DFT results

r2SCANh run on ilmenite-type MgTiO3 (remark: the highest of several in any direction) finished: Γ-point LO phonon wavenumber = 834 cm⁻¹
r2SCAN0 run on Al2W3O12 (Pbcn) (remark: the highest of several in any direction) finished: Γ-point LO phonon wavenumber = 1099 cm⁻¹
r2SCAN+D4 run on orthorhombic CaSnO3 finished: bulk modulus K = 169 GPa; vs experimental value: bulk modulus = 166 GPa (powder, ultrasonic interferometry)
PBEsol run on CsGdZnTe3 (#63) finished: spin moment at the Gd site = 6.89 Bohr magnetons
PBE+D3 run on ScF3 (Pm-3m) finished: high-frequency relative permittivity = 2.23
DD-RSH-CAM with spin-orbit coupling run on RbSb (#19), at the r2SCAN+rVV10 geometry finished: calculated Eg = 1.36 eV; vs experimental value: band gap = 0.88 eV
HSE06 run on Sb5O7I (#14) finished: volume = 20.8 Å3/atom; vs experimental value: volume = 19.20 Å³/atom (diffraction)
HSE06, corrected for spin-orbit coupling run on BGO (Bi4Ge3O12) finished: calculated Eg = 4.55 eV; vs experimental value: band gap = 4.1 eV (eulytite, 298 K, approximate)